Simulation summary

We ran mBEEF on the Sr-Au-Ag compound SrAuAg (space group P-1) and found that its density of states within about 0.4 eV of the Fermi energy is 0.343 states/eV per atom.
When MgCd2ZnTe4 (space group R3m) is calculated with DFT-r2SCAN, the average volume per atom is 33.2 Å³/atom.
We ran DFT (LDA) on Ba2Mg3CdSb4 (barium magnesium cadmium antimonide) (space group C222) (remark: doubtful: it includes the strain energy of another functional's geometry) and found that its E_mix (ref. BaMg2Sb2 and BaCd2Sb2, both I4/mmm) is -7.148 meV atom⁻¹.
When La3S3Sc2Se3Y (space group Cm) is calculated with PET-OMAD-S (machine-learned potential), the isotropic shear modulus μ (Hill approximation) is 34.89 GPa, the VRH Young's modulus is 91.27 GPa, the VRH Poisson's ratio is 0.308, the longitudinal wave velocity of the polycrystalline aggregate is 4.698 km/s, the transverse sound velocity v_t of the polycrystalline aggregate is 2.474 km/s and the θ_D from elastic constants is 291.6 K.
We ran PET-MAD-S 1.6 (machine-learned potential) on La2AlGe (lanthanum aluminum germanide) (space group C2) and found that its max. Γ phonon freq. (computed cell) is 232.8 cm-1.
We ran DFT-HSE06 on Cs2KTlF4 (cesium potassium thallium fluoride) (space group Cm) and found that its calculated energy gap is 5.14 eV.
We ran DFT (LDA) on YScInN3 (yttrium scandium indium nitride) (space group I4mm) (+1.6% equibiaxial strain in (001)) and found that its strain energy E_s is 6.372 meV atom⁻¹ and its mean in-plane normal stress in the tension-positive convention is 4.920 GPa.
When unstrained ZrMo2O8 (C2/c) is measured, the volume is 13.00 Å³/atom (diffraction). We ran DFT-PBEsol on ZrMo2O8 (space group C2/c) (-0.8% uniaxial strain along [010]) and found that its average volume per atom is 12.9 Å³/atom.